formula & space group & case & method & calculated band gap [eV] & observed \\
\hline
Mg2PBr & R3m & - & SCAN & 0.82 & - \\
WVS4 & C2/m & sheet, 1 layer & PBE+rVV10L & 0.00 & - \\
scheelite-type calcium molybdate(0 0 1) surface & - & film 11.6 angstroms in thickness & DFT (PBEsol) & 3.27 & bulk CaMoO4 (I41/a): band gap 3.87 eV (powder, optical band gap) \\
As1 Ge2 P3 Zn2 & C2 & - & BLYP & 0.25 & - \\
Cd1 O6 Sn5 & Pmm2 & sheet, 2L & rVV10 & 0.55 & - \\
Rh$_2$S$_3$ (rhodium(III) sulfide) & R-3c & (0001) face, film 10.6 angstroms in thickness & HSEsol & 1.04 & bulk Rh2S3 (Pbcn): band gap 0.8 eV (300 K, thermal activation) \\
α-lead(II) oxide & P4/nmm & sheet, 2L & HSE06@PBE & 2.86 & bulk PbO (litharge (α, tetragonal), P4/nmm): band gap 1.9 eV \\
ordered CdI$_{1.5}$Cl$_{0.5}$ & - & sheet & PBE0@PBE & 3.95 & - \\
ordered In$_{0.5}$Ga$_{0.5}$S & R3m & - & HSE06@PBE & 1.64 & - \\
3C-silver(1 1 1) surface & - & film 7.2 angstroms in thickness & PBE+D3(BJ) & 0.00 & bulk Ag (Fm-3m): band gap 0 eV (a metal, no gap) \\
B3 aluminum antimonide & - & - & HSE06@PBE & 1.81 & band gap 1.62 eV (zincblende) \\
C1 Hf2 N3 Ti2(11-20) surface & R-3m & film 6.3 angstroms in thickness & DFT (PBE) & 0.00 & - \\
Mo1 Se3 Te1 W1 & - & sheet & vdW-DF-cx & 1.54 & - \\
Cd4 S2 Se1 Te1(0 1 0) surface & Cm & film 6.4 angstroms in thickness & HSE06@PBE & 2.48 & - \\
Cl4 K2 Mg1 & I4/mmm & - & DFT (PBEsol) & 4.86 & - \\
wurtzite zinc oxide(10-10) surface & P6$_3$mc & film 8.5 angstroms in thickness & r2SCANh+D4 & 2.25 & bulk ZnO (P63mc): band gap 3.37 eV (powder, 10 K, photoluminescence) \\
Ge1 Sc2 Se1 Te3 & Imm2 & - & HSE06 hybrid DFT & 0.97 & - \\
ordered Pt$_3$Si$_{1.5}$Ge$_{0.5}$ & C2/m & - & RPBE & 0.00 & - \\
rutile hafnium oxide(0 0 1) surface & - & film 9.6 angstroms in thickness & RPBE & 4.11 & bulk HfO2 (amorphous): band gap 5.7 eV (electron energy loss spectroscopy) \\
HfNCl (hafnium nitride chloride) & Pmmn & sheet, 2L & PBE0@PBE & 4.03 & bulk HfNCl (β, R-3m): band gap 3.5 eV (indirect, approximate) \\
alpha-quartz SiO2 & P3221 & - & PBE+D3(BJ) & 5.72 & band gap 9.0 eV (quartz, approximate) \\
GeTe (germanium telluride) & - & sheet & revPBE & 0.84 & - \\
Cs$_2$SnI$_6$ (cesium tin(IV) iodide) & Fm-3m & (1 1 1) face, film 6.7 angstroms in thickness & DFT (PBEsol) & 0.57 & - \\
alpha′-gallium(III) sulfide(0 1 0) surface & Cc & film 13.1 angstroms in thickness & HSE06@PBE & 2.73 & bulk Ga2S3 (α, monoclinic, Cc): optical gap 3.44 eV \\